Calculated properties

Crystal  Space group  Case  Method  Remark  Result  observed
KTbS2  No. 166  -  PBEsol  -  a 4.014 Å; c-axis lattice parameter 21.71 Å; D_calc 4.311 g/cm³; average nearest-neighbor distance 2.848 Å; shortest interatomic contact 2.744 Å  a = 4.052, c = 21.885 Å (295 K, diffraction)
V3Ru2Ga2  No. 166  -  r2SCAN  -  a 4.240 Å; c-axis lattice parameter 18.23 Å; D_calc 8.678 g/cm³; average nearest-neighbor distance 2.503 Å; shortest interatomic contact 2.434 Å  -
V2NbMoTe8  No. 25  vanadium-site hafnium (site 1 of 2), 1 in 4  r²SCAN+rVV10  -  a 3.671 Å; lattice parameter b 13.72 Å; c-axis lattice parameter 6.352 Å; avg. dopant–NN distance (6 neighbors) 2.823 Å; relative change in volume per atom 1.906 %  -
Ta5Nb5W2  C2/m  V substituting for Ta (next to 6 Nb, 6 Ta and 2 W), 1 in 15  r2SCAN  -  a 9.813 Å; lattice parameter b 4.611 Å; c-axis lattice parameter 9.802 Å; avg. dopant–NN distance (14 neighbors) 2.990 Å; relative change in volume per atom -0.727 %  -
Hf2FeCu  No. 123  -  PBEsol  -  a 3.109 Å; c-axis lattice parameter 6.472 Å; D_calc 12.64 g/cm³; average nearest-neighbor distance 2.711 Å; shortest interatomic contact 2.692 Å  -
In5GaN4Sb2  Cm  As substituting for N (site 3 of 4), 8.33% As  r2SCAN  -  a 14.57 Å; lattice parameter b 3.870 Å; c-axis lattice parameter 9.026 Å; avg. dopant–NN distance (4 neighbors) 2.587 Å; relative change in volume per atom 3.684 %  -
V5RuSi2  No. 115  silicon-site germanium, 1 in 8  r2SCAN  -  a 4.652 Å; c-axis lattice parameter 4.713 Å; avg. dopant–NN distance (12 neighbors) 2.632 Å; relative change in volume per atom 0.485 %  -
Ni2TlSe2  No. 139  -  PBEsol  -  a 3.801 Å; c-axis lattice parameter 13.16 Å; D_calc 8.383 g/cm³; average nearest-neighbor distance 2.533 Å; shortest interatomic contact 2.340 Å  a = 3.87, c = 13.43 Å (ThCr2Si2-type tetragonal, 300 K, powder XRD)
Mo2GaC MAX phase  P63/mmc  Co substituting for Mo, 1 in 16  r2SCAN  -  a 3.058 Å; c-axis lattice parameter 12.97 Å; avg. dopant–NN distance (3 neighbors) 1.941 Å; relative change in volume per atom -1.091 %  -
TaCo2Al  No. 225  tantalum-site strontium, 1 in 8  r2SCAN  -  a 5.971 Å; avg. dopant–NN distance (8 neighbors) 2.747 Å; relative change in volume per atom 2.572 %  -
Ru2B3  No. 194  ruthenium-site osmium, 1 in 16  r2SCAN  -  a 2.911 Å; c-axis lattice parameter 12.77 Å; avg. dopant–NN distance (7 neighbors) 2.190 Å; relative change in volume per atom 0.138 %  -
CdI2-type ZrTe2  -  zirconium-site lead, 1 in 9  r²SCAN+D3(BJ)  -  a 4.039 Å; c-axis lattice parameter 6.640 Å; avg. dopant–NN distance (6 neighbors) 3.098 Å; relative change in volume per atom 1.472 %  -
VW2MoSi8  No. 123  -  r2SCAN  -  a 3.185 Å; c-axis lattice parameter 15.59 Å  -
Pd3Se4  No. 12  -  r2SCAN  -  a 12.86 Å; lattice parameter b 3.834 Å; c-axis lattice parameter 6.393 Å; D_calc 7.642 g/cm³; average nearest-neighbor distance 2.547 Å; ∠(a, c) of the conventional cell 118.9 deg  -
Rb2LiVS4  No. 70  -  HSE06  -  a 5.841 Å; lattice parameter b 13.41 Å; c-axis lattice parameter 23.51 Å; D_calc 2.576 g/cm³; average nearest-neighbor distance 2.498 Å; shortest interatomic contact 2.136 Å  a = 5.813, b = 13.083, c = 23.164 Å (diffraction, on the paper's own axes)
Co2Pd3  R-3m  -  r2SCAN  -  a 2.694 Å; c-axis lattice parameter 32.25 Å  -
Ba2LaRuO6  R-3  W substituting for Ru, 1 in 4  r2SCAN  not the ground state  a 6.089 Å; c-axis lattice parameter 14.72 Å; avg. dopant–NN distance (6 neighbors) 1.928 Å; relative change in volume per atom 0.409 %  -
Li2Ta2Se3S  No. 156  selenium-site phosphorus (site 3 of 3), 1 in 12  r2SCAN  -  a 3.466 Å; c-axis lattice parameter 13.37 Å; avg. dopant–NN distance (6 neighbors) 2.534 Å; relative change in volume per atom -0.188 %  -
Na3PuO4  No. 69  plutonium-site tungsten, 1 in 4  PBEsol  -  a 6.551 Å; lattice parameter b 9.568 Å; c-axis lattice parameter 12.99 Å; avg. dopant–NN distance (2 neighbors) 1.887 Å; relative change in volume per atom -2.300 %  -
Cr23C6  No. 225  chromium-site gold (4-fold site), 1 in 23  r2SCAN  -  a 10.54 Å; avg. dopant–NN distance (4 neighbors) 2.590 Å; relative change in volume per atom 1.545 %  -
InGa7P2As6  No. 35  arsenic-site germanium (site 3 of 3), 1 in 12  r2SCAN  -  a 8.003 Å; lattice parameter b 7.976 Å; c-axis lattice parameter 11.42 Å; avg. dopant–NN distance (4 neighbors) 2.434 Å; relative change in volume per atom 0.113 %  -
SrCo3Ge2  No. 191  cobalt-site palladium, 1 in 18  r2SCAN  -  a 5.487 Å; c-axis lattice parameter 3.544 Å; avg. dopant–NN distance (4 neighbors) 2.492 Å; relative change in volume per atom 1.172 %  -
Ir4Rh4Ni  I4/mmm  -  r2SCAN  -  a 8.044 Å; c-axis lattice parameter 3.784 Å; D_calc 16.80 g/cm³; average nearest-neighbor distance 2.660 Å; shortest interatomic contact 2.655 Å  -
VBiO3  Pnma  -  r2SCAN  -  a 5.650 Å; lattice parameter b 7.811 Å; c-axis lattice parameter 5.419 Å; D_calc 8.551 g/cm³; average nearest-neighbor distance 2.062 Å; shortest interatomic contact 2.004 Å  -
Ga2Te5  No. 87  tellurium-site zinc (4-fold site), 1 in 20  r2SCAN  -  a 8.134 Å; c-axis lattice parameter 6.900 Å; avg. dopant–NN distance (4 neighbors) 2.838 Å; relative change in volume per atom -0.685 %  -
Li4SrAs2  No. 166  arsenic-site bismuth, 1 in 14  r2SCAN  -  a 4.431 Å; c-axis lattice parameter 24.18 Å; avg. dopant–NN distance (7 neighbors) 2.809 Å; relative change in volume per atom 1.953 %  -
NbRuPt2  P4/mmm  Cu substituting for Pt, 12.5% Cu  r2SCAN  -  a 3.844 Å; c-axis lattice parameter 4.052 Å; avg. dopant–NN distance (12 neighbors) 2.737 Å; relative change in volume per atom -1.146 %  -
NbV4Pt5  No. 123  platinum-site iron (site 3 of 3), 20% Fe  r2SCAN  -  a 2.714 Å; c-axis lattice parameter 18.96 Å; avg. dopant–NN distance (12 neighbors) 2.553 Å; relative change in volume per atom -3.267 %  -
AgZn2GaS4  No. 121  -  HSE06  -  a 5.583 Å; c-axis lattice parameter 10.69 Å; D_calc 4.352 g/cm³; average nearest-neighbor distance 2.337 Å; shortest interatomic contact 2.286 Å  -
MoSi2-type Ti2Pd  No. 139  titanium-site germanium, 1 in 18  r2SCAN  -  a 3.075 Å; c-axis lattice parameter 10.04 Å; avg. dopant–NN distance (14 neighbors) 2.929 Å; relative change in volume per atom -0.629 %  -
Mo5CrC6  No. 44  carbon-site phosphorus (next to 1 Cr and 5 Mo), 1 in 12  r2SCAN  -  a 2.916 Å; lattice parameter b 16.92 Å; c-axis lattice parameter 5.049 Å; avg. dopant–NN distance (6 neighbors) 2.282 Å; relative change in volume per atom 3.582 %  -
Sc3As2S  No. 71  -  r2SCAN  -  a 3.811 Å; lattice parameter b 5.394 Å; c-axis lattice parameter 11.44 Å; D_calc 4.475 g/cm³; average nearest-neighbor distance 2.694 Å; shortest interatomic contact 2.692 Å  -